| compound | space group | case | theory | remark | mean atomic volume [Å³/atom] | experiment |
|---|---|---|---|---|---|---|
| diamond-cubic germanium | - | external pressure of 1.5 GPa | PBE | - | 23.5 | Ge (Fd-3m) at ambient pressure: volume = 22.64 Å³/atom (298 K, diffraction) |
| CuPt-ordered In$_{2}$AsSb | - | - | LDA | - | 30.9 | - |
| Hf$_{5}$TiN$_{6}$ | #123 | - | MACE-MPA-0 (machine-learned potential) | - | 11.4 | - |
| hexagonal PtSn | - | under uniaxial strain of +1% in the [11$\bar{2}$0] direction | PBE | - | 20.9 | unstrained PtSn (P63/mmc): volume = 19.91 Å³/atom (diffraction) |
| LiCuPbN2 | P-4m2 | at 8 GPa | PBEsol | - | 12.0 | - |
| Zn₂AsBr | R3m | - | r2SCAN+D4+SOC | - | 25.0 | - |
| TaInSe$_{2}$ | #187 | - | PBE | - | 24.5 | - |
| Mo3TaS8 | P-6m2 | - | PBE+D3(BJ) | - | 17.6 | - |
| cadmium(II) sulfide | #160 | - | PET-MAD-S 1.6 (machine-learned potential) | - | 25.4 | CdS (F-43m): volume = 24.81 Å³/atom (diffraction) |
| lithium metaniobate | #99 | - | PBEsol | - | 12.4 | LiNbO3 (R3c): volume = 10.62 Å³/atom (293 K, diffraction) |
| trimolybdenum phosphide | #121 | - | PBE | - | 14.6 | volume = 14.46 Å³/atom (173 K, diffraction) |
| wurtzite indium monoantimonide | #186 | +2% (10$\bar{1}$0) biaxial strain | PET-MAD-S 1.6 (machine-learned potential) | - | 35.9 | unstrained InSb (F-43m): volume = 34.12 Å³/atom (diffraction) |
| TaNbN$_{2}$ | #59 | - | PBE | - | 10.8 | - |
| dicopper oxide | #224 | - | PBE+U | - | 13.9 | volume = 12.97 Å³/atom (diffraction) |
| Hf$_{2}$Ag | #139 | - | PET-OMat-S (machine-learned potential) | - | 20.7 | - |
| PdFe | Pm-3m | at 7.5 GPa | MACE-MPA-0 (machine-learned potential) | - | 13.7 | - |
| InGaP2 | P3m1 | - | LDA | - | 22.3 | - |
| alpha-plumbous oxide | #129 | - | r2SCAN+rVV10 | - | 19.9 | volume = 19.67 Å³/atom (182 K, diffraction) |
| tin(IV) oxide | #227 | - | PBEsol | - | 14.9 | SnO2 (P42/mnm): volume = 11.92 Å³/atom (diffraction) |
| In$_{2}$NSb | #156 | - | PBE | - | 24.8 | - |
| indium monoarsenide | #71 | - | PET-MAD-S 1.6 (machine-learned potential) | - | 23.0 | InAs (F-43m): volume = 27.79 Å³/atom (diffraction) |
| CoNi$_{2}$Al$_{3}$ | #123 | +2% (001) biaxial strain | CHGNet 0.3.0 (machine-learned potential) | - | 12.0 | - |
| lanthanum orthotantalate | #115 | - | MACE-MPA-0+D3(BJ) (machine-learned potential) | - | 12.4 | LaTaO4 (Cmc21): volume = 13.72 Å³/atom (diffraction) |
| tungsten diarsenide | #139 | - | r2SCAN+rVV10 | doubtful: it relaxed to a cell whose proportions differ from the given one's by over 8% | 18.4 | - |